compound	symmetry	case	lab value	method	remark	result
ordered Cs0.5Rb0.5InBr2	#5	C2 ordered phase, 67% dissimilar pairs	-	HSEsol	doubtful: it includes the strain energy of another functional's geometry	energy relative to the C2 order with 100% unlike pairs -2.738 meV/atom
Fe6NiPtN2	P4/mmm	P4/mmm order with 67% unlike pairs	-	PBEsol+DMFT	-	largest lasting moment of a d shell in the paramagnet 1.921 μB; largest instantaneous moment of a d shell 2.450 μB; mass enhancement of the quasiparticles 4.188
WS2	P-6m2	-	WS2 (P63/mmc): smallest direct gap = 1.97 eV (spectroscopic ellipsometry); WS2 (single layer, P63/mmc): hole mass = 0.4 m_e (monolayer, film, 110 K, ARPES)	HSE06+D3	-	calculated smallest direct gap 2.365 eV; hole mass (harmonic mean over directions) 0.703 m_e
AlCo7FeTa3	#156	-	-	LDA	-	density of states within about 0.4 eV of the Fermi level 1.371 states/eV per atom; spin polarisation near the Fermi level -5.58 %; largest spin moment on one atom 1.465 μB
Cu6Ga	R-3m	-	-	r²SCAN+SOC	-	volume 12 Å³/atom
GeO4Sr2	#40	-	-	HLE16	-	mean electron effective mass 0.56 m_e
epsilon-MoO3	-	-	-	r2SCAN	doubtful	mean electron effective mass 1.08 m_e
ordered Sc0.5Al0.25Ga0.25N	#6	at 5 gigapascals	-	PBEsol	-	calculated band gap 1.6 eV
Au3Fe2Ir4	#12	-	-	HSE06	doubtful: it includes the strain energy of another functional's geometry	formation energy 0.2 eV/atom
grattarolaite (Fe3O7P)	-	-	ordered moment = 4.14 μB (for Fe, at 4.5 K, by neutron diffraction, on a powder)	HSE06	not the ground state	largest spin moment on one atom 4.256 μB
Ag3In2	#70	-	-	r2SCAN	-	formation energy 0.0 eV/atom
NPY2	#129	at 2 gigapascals	-	r2SCAN	-	lattice constant a 4.324 Å; lattice constant c 8.466 Å; density 4.674 g/cm³; mean distance to the nearest neighbour 2.384 Å; mean distance from the Y site to its first shell of neighbours 2.270 Å
BeCd3S4	#121	+1% axial strain in the [110] direction	-	PBEsol	-	mean electron effective mass 0.17 m_e
Al4CO4	#36	applied [010]–[100] shear of +2.25%	-	HSE06	-	mean electron effective mass 0.39 m_e
Ni3AuCu2Bi2	Amm2	on the lattice of Ni3AuCu2Sn2	-	r2SCAN	-	density of states within about 0.2 eV of the Fermi level 0.496 states/eV per atom
wolframite-type MgWO4	P2/c	+1.5% uniaxial strain along [100]	-	PET-OMAD-S+D3(BJ) (machine-learned potential)	-	energy relative to the unstrained cell 1.153 meV/atom; uniaxial stress, positive in tension 2.303 GPa